Simulation summary

- chalcocyanite (CuSO<sub>4</sub>): PBEsol a-axis lattice constant 8.351 Å, lattice constant b 6.659 Å, lattice constant c 4.923 Å [experiment: a = 8.396, b = 6.676, c = 4.827 Å (100 K, diffraction, on the paper's own axes)]
- CuBaSF (P4/nmm): PBE+D3 volume per atom 18.6 Å³ per atom